Simulation summary

compound & space group & system & method & remark & result & measured \\
\hline
TaZn3 & Pm-3m & - & r2SCAN+rVV10 & - & mean atomic volume 15 Å3/atom & - \\
CuGa$_{3}$P$_{2}$Se$_{2}$ & P$\bar{4}$m2 & fixed CuAl$_{3}$P$_{2}$Se$_{2}$ cell & DFT (r2SCAN) & - & mean nearest-neighbour distance 2.374 Å; average nearest-neighbor distance at the 4-coordinate Ga site 2.390 Å & - \\
orthorhombic ZnAs & - & at p = 16 GPa & DFT (r2SCAN) & - & cell length a 5.372 Å; b-axis lattice constant 6.931 Å; cell length c 7.152 Å; crystal density 6.999 g/cc; mean nearest-neighbour distance 2.346 Å; minimum first-shell coordination distance d$_{min}$ of As 2.346 Å & ZnAs (Pbca): a = 5.677, b = 7.28, c = 7.559 Å (X-ray diffraction, on the paper's own axes) \\
CuIn$_{2}$ & P4/nmm & fixed AuIn$_{2}$ cell & DFT-PBEsol & - & N(E) within ~0.2 eV of E$_{F}$ 0.416 states/eV per atom; free-carrier plasma energy averaged over all directions 7.837 eV; Drude ħω_p (ab-plane component) 7.976 eV; intraband plasma frequency ω$_{p}$ (E ∥ c) 7.552 eV; direction-averaged ρλ 9.595 10⁻¹⁶ Ω m²; ab-plane ρ × λ 9.367 10⁻¹⁶ Ω m² & - \\
BeHF & I2$_{1}$2$_{1}$2$_{1}$ & - & DFT-PBEsol & - & static ε$_{r}$ 4 & - \\
Cd$_{3}$Zn$_{2}$S$_{4}$Te & R3m & - & EV93 & - & conduction-band effective mass 0.19 m_0 & - \\
Hf$_{3}$BN$_{2}$ & Immm & biaxially strained by -2.25% in the (001) plane, cell otherwise fixed & r2SCAN+rVV10 & - & calculated band-gap energy 0.0 eV & - \\
CsRbN$_{3}$I & P42$_{1}$2 & - & DFT-PBEsol & - & static ε$_{r}$ 7 & - \\
BaPdAlIn & R3m & fixed BaPdZnIn cell & DFT (r2SCAN) & - & calculated band-gap energy 0.0 eV & - \\
NbWS$_{2}$Te$_{2}$ & P3m1 & - & hybrid DFT (HSE06) & - & calculated band-gap energy 0.0 eV & - \\
AgHTe & P21/m & on the lattice of NaHTe & r2SCAN50+SOC & - & calculated band-gap energy 3.6 eV & - \\
Y$_{2}$VCu$_{3}$ & R$\bar{3}$m & - & DFT-PBEsol & - & bulk modulus K 88 GPa & - \\
Li$_{3}$AsO$_{4}$ & I$\bar{4}$2m & - & PET-OMat-S (machine-learned potential) & without LO-TO splitting & highest optical phonon frequency at Γ 765 cm^-1 & Li3AsO4 (Pnma): highest zone-centre phonon = 888 cm⁻¹ (powder, infrared absorption) \\
MgZn$_{3}$S$_{4}$ & Pmm2 & - & DFT (r2SCAN) & without LO-TO splitting & highest optical phonon frequency at Γ 375 cm^-1 & - \\
Nb$_{3}$SeTe$_{8}$ & C2/m & - & r2SCAN+D3(BJ) & - & N(E) within ~0.4 eV of E$_{F}$ 0.636 states/eV per atom & - \\
MoAl$_{2}$ & Cmcm & - & hybrid DFT (HSE06) & doubtful: it includes the strain energy of another functional's geometry & E$_{form}$ -0.4 eV per atom & - \\